compound, space group, case, expt., method, volume [Å³ per atom]
Ga2B2P3Sb, R3m, -, -, hybrid DFT (HSE06), 17.5
rhombohedral KNbO₃, -, (101̄0)-plane biaxial strain: -2%, unstrained KNbO3 (P4mm): volume = 12.98 Å³/atom (diffraction), PET-OMat-S (machine-learned potential), 13.5